ordered Sr0.8Ba0.2Te in I4/mmm / PET-OMat-S (machine-learned potential) (remark: without LO-TO splitting) / maximum zone-center phonon frequency (no LO-TO splitting) 136 cm^-1
ordered RuGe0.25Si0.75 in R3, 2 GPa / r2SCAN meta-GGA (remark: without LO-TO splitting) / maximum zone-center phonon frequency (no LO-TO splitting) 441 cm^-1
ScZrLa2Ge2 in Immm, 2 GPa / r2SCAN meta-GGA (remark: without LO-TO splitting) / maximum zone-center phonon frequency (no LO-TO splitting) 244 cm^-1
TaMo8 in I4/mmm / HSE12 (remark: without LO-TO splitting) / maximum zone-center phonon frequency (no LO-TO splitting) 304 cm^-1
ordered Sc0.5In0.5N in Pmmm / r2SCAN meta-GGA (remark: without LO-TO splitting) / maximum zone-center phonon frequency (no LO-TO splitting) 621 cm^-1
Bi3S3O2 in I4/mmm, ε_biax = +2.4% in the (001) plane, all other strains zero / r2SCAN+D3(BJ) (remark: without LO-TO splitting) / maximum zone-center phonon frequency (no LO-TO splitting) 515 cm^-1
Ag3SO4F in P-43m, uniaxial [110] strain of -2% / r2SCAN meta-GGA (remark: without LO-TO splitting) / maximum zone-center phonon frequency (no LO-TO splitting) 1062 cm^-1
AlLiIrZr in F-43m / DFT (PBEsol) (remark: without LO-TO splitting) / maximum zone-center phonon frequency (no LO-TO splitting) 423 cm^-1
Pd2PtSc in P4/mmm, 5 GPa / r2SCAN meta-GGA (remark: without LO-TO splitting) / maximum zone-center phonon frequency (no LO-TO splitting) 227 cm^-1
GaPtZrLi in F-43m / PET-MAD-S 1.6 (machine-learned potential) (remark: without LO-TO splitting) / maximum zone-center phonon frequency (no LO-TO splitting) 352 cm^-1
CuSi2P3 in Imm2, -1% equibiaxial strain in (100) / DFT (PBEsol) (remark: without LO-TO splitting) / maximum zone-center phonon frequency (no LO-TO splitting) 527 cm^-1
SnCu2S3 in Cc, 6 GPa / r2SCAN meta-GGA (remark: without LO-TO splitting) / maximum zone-center phonon frequency (no LO-TO splitting) 387 cm^-1
N in P-1, at 2 GPa / rVV10 (remark: doubtful: the cell isn't fully relaxed; without LO-TO splitting) / maximum zone-center phonon frequency (no LO-TO splitting) 2368 cm^-1; vs measured: N2 (Pa-3) at ambient pressure: highest zone-centre phonon 2328 cm⁻¹ (Raman)
Zn4Hg2S5Se in R3m, ε_biax = +2% in the (0001) plane, all other strains zero / Stillinger-Weber (force field) (remark: without LO-TO splitting) / maximum zone-center phonon frequency (no LO-TO splitting) 434 cm^-1
PdCsO6Br in P312, keeping the CsPdO6I lattice / r2SCAN meta-GGA (remark: without LO-TO splitting) / maximum zone-center phonon frequency (no LO-TO splitting) 638 cm^-1
RbKAg2Te2 in P-3m1 / vdW-DF3-opt2 (remark: without LO-TO splitting) / maximum zone-center phonon frequency (no LO-TO splitting) 139 cm^-1
GaHg2CuSe4 in I-4 / PET-OMat-S (machine-learned potential) (remark: without LO-TO splitting) / maximum zone-center phonon frequency (no LO-TO splitting) 222 cm^-1
Sc3Te2Se in P-3m1, uniaxial [0001] strain of -1.5% / r2SCAN meta-GGA (remark: without LO-TO splitting) / maximum zone-center phonon frequency (no LO-TO splitting) 235 cm^-1
InTe in R3m, ε_biax = -4.5% in the (0001) plane, all other strains zero / r2SCAN+D3(BJ) (remark: without LO-TO splitting) / maximum zone-center phonon frequency (no LO-TO splitting) 222 cm^-1
FeB2O4 in C2/c / r2SCAN meta-GGA (remark: not the ground state; without LO-TO splitting) / maximum zone-center phonon frequency (no LO-TO splitting) 1123 cm^-1
MoTiN in P4/nmm, keeping the HfMoN lattice / HSE06 hybrid DFT (remark: without LO-TO splitting) / maximum zone-center phonon frequency (no LO-TO splitting) 529 cm^-1
1T-NbTe2 / HSE06+D3(BJ) (remark: without LO-TO splitting) / maximum zone-center phonon frequency (no LO-TO splitting) 283 cm^-1; vs measured: NbTe2 (monoclinic distorted 1T, C2/m): highest zone-centre phonon 254.1 cm⁻¹ (Raman spectroscopy)
LaBi2O4Br in P4/mmm / vdW-DF-cx (remark: without LO-TO splitting) / maximum zone-center phonon frequency (no LO-TO splitting) 499 cm^-1
SnCuF6 in P-1 / AM05 (remark: doubtful; without LO-TO splitting) / maximum zone-center phonon frequency (no LO-TO splitting) 542 cm^-1
AgKO2 in C2/c, +0.5% equibiaxial strain in (001) / r2SCAN meta-GGA (remark: without LO-TO splitting) / maximum zone-center phonon frequency (no LO-TO splitting) 596 cm^-1
GaAl2P3 in R3 / GFN1-xTB (tight binding) (remark: without LO-TO splitting) / maximum zone-center phonon frequency (no LO-TO splitting) 380 cm^-1
chalcopyrite AlCuTe2, -1.6% equibiaxial strain in (001) / PET-OMat-S (machine-learned potential) (remark: without LO-TO splitting) / maximum zone-center phonon frequency (no LO-TO splitting) 316 cm^-1
AgCd2Fe in P4/mmm, +3% equibiaxial strain in (001) / HSE12s (remark: doubtful; without LO-TO splitting) / maximum zone-center phonon frequency (no LO-TO splitting) 161 cm^-1
rutile-type ZrO2 / r2SCAN meta-GGA (remark: without LO-TO splitting) / maximum zone-center phonon frequency (no LO-TO splitting) 779 cm^-1; vs measured: ZrO2 (monoclinic, P21/c): highest zone-centre phonon 753 cm⁻¹ (powder, Raman spectroscopy)
ZnIn2Se4 in P-42m, -2% biaxial strain in the (001) plane / PET-OMat-S (machine-learned potential) (remark: without LO-TO splitting) / maximum zone-center phonon frequency (no LO-TO splitting) 208 cm^-1
WMo2S2Se4 in Cm / PET-MAD-S 1.6+D3(BJ) (machine-learned potential) (remark: without LO-TO splitting) / maximum zone-center phonon frequency (no LO-TO splitting) 402 cm^-1
PbInScCl6 in P312 / r2SCAN meta-GGA (remark: without LO-TO splitting) / maximum zone-center phonon frequency (no LO-TO splitting) 269 cm^-1